1. fergusonite TaYbO<sub>4</sub> (C2/c): r2SCAN ΔH<sub>f</sub> -3.36 eV/atom
2. Sn<sub>4</sub>Co<sub>3</sub>Ta<sub>4</sub> (P-43m), non-spin-polarized: r2SCAN volume per atom 18.3 Å^3/atom
3. GdMgPt (P-62m): PBE shear modulus G 24.6 GPa, E 67 GPa
4. LiYB<sub>4</sub>H<sub>16</sub> (P-42m): r2SCAN+rVV10 ΔH<sub>f</sub> -0.33 eV/atom
5. SnNa<sub>2</sub>Br<sub>6</sub> (P-31m): vdW-DF3-opt2 ΔH<sub>f</sub> -1.06 eV/atom
6. beta-MnNaO<sub>2</sub>: r2SCAN net spin moment 0.00 μB/atom
7. rutile TiO2 (P42/mnm): HSE06+D3 ΔH<sub>f</sub> -3.19 eV/atom; vs measured: formation enthalpy -218 kcal/mol (rutile)
8. ZrV2B6 (P6/mmm): PBE ΔH<sub>f</sub> -0.81 eV/atom
9. Hg2SnF6 (R-3): DD-r2SCANH with spin-orbit coupling DD-r2SCANH minimum direct gap minus fundamental gap 0.30 eV
10. Bi<sub>2</sub>Cs<sub>3</sub>Cl<sub>9</sub> (P-3m1): HSE06 with spin-orbit coupling HSE06 direct–fundamental gap difference including SOC 0.14 eV, decrease in the HSE06 bandgap on including SOC 1.11 eV
11. GaCuY (Pnma): r2SCAN ΔH<sub>f</sub> -0.58 eV/atom
12. Be<sub>4</sub>Ni<sub>5</sub>P (C2/m): r2SCAN ΔH<sub>f</sub> -0.43 eV/atom
13. PaNiP (P-6m2): r2SCAN volume per atom 16.7 Å^3/atom
14. AuEuSb (P6<sub>3</sub>/mmc): PBE mass density 9.60 g cm⁻³, energy relative to competing phases -61 meV atom⁻¹, cohesive energy E<sub>c</sub> 3.44 eV/atom, total DOS at the Fermi energy 0.22 per eV per atom
15. PdNa<sub>2</sub>Br<sub>6</sub> (R-3): r2SCAN+rVV10 ΔH<sub>f</sub> -0.97 eV/atom
16. Hf<sub>2</sub>LaKS<sub>6</sub> (P-31m): HSE06 calculated E<sub>g</sub> 2.93 eV
17. SrTeO<sub>3</sub> (P2<sub>1</sub>3): r2SCAN mass density 4.87 g cm⁻³, energy relative to competing phases 40 meV atom⁻¹, cohesive energy E<sub>c</sub> 4.58 eV/atom; vs measured: SrTeO3 (phase not stated): density 4.82 g/cm³
18. ZnKAs (P-6m2): r2SCAN ΔH<sub>f</sub> -0.60 eV/atom
19. Fe<sub>4</sub>MgGe<sub>2</sub> (P4<sub>2</sub>/mnm): PBE net spin moment 0.00 μB/atom
20. MgSrP<sub>2</sub>Se<sub>6</sub> (Pc): r2SCAN+rVV10 mass density 4.37 g cm⁻³, energy relative to competing phases 54 meV atom⁻¹, cohesive energy E<sub>c</sub> 3.59 eV/atom
21. CaUF6 (P21/m): r2SCAN+U ΔH<sub>f</sub> -4.14 eV/atom
22. NbRb<sub>2</sub>HO<sub>3</sub> (I4mm): r2SCAN volume per atom 16.7 Å^3/atom
23. CrVF4 (P21/c): r2SCAN+U mass density 4.23 g cm⁻³
24. PtCoRb<sub>2</sub>F<sub>6</sub> (P4/mmm): r2SCAN+U highest magnetic moment on any atom 2.59 μ_B, μ<sub>0M</sub> 0.00 T
25. Sn<sub>4</sub>IrK (I4/mcm): r2SCAN bulk modulus B 35 GPa
26. RbCuC2 (P4/mmm): HSE06 calculated E<sub>g</sub> 3.13 eV
27. MoKSe<sub>2</sub> (Cmmm): r2SCAN volume per atom 27.9 Å^3/atom
28. InAgPdGd (F-43m): r2SCAN ΔH<sub>f</sub> -0.57 eV/atom
29. VCo<sub>2</sub>N<sub>3</sub> (Cmc2<sub>1</sub>): r2SCAN ΔH<sub>f</sub> -0.35 eV/atom
30. Sn<sub>2</sub>IF<sub>3</sub> (Cmcm): r2SCAN+rVV10 volume per atom 22.0 Å^3/atom; vs measured: volume 22.97 Å³/atom (diffraction)
31. AlW<sub>7</sub> (P4/mmm): r2SCAN ΔH<sub>f</sub> 0.06 eV/atom
32. OsLaRa<sub>2</sub>O<sub>6</sub> (Fm-3m): HSE06 volume per atom 16.1 Å^3/atom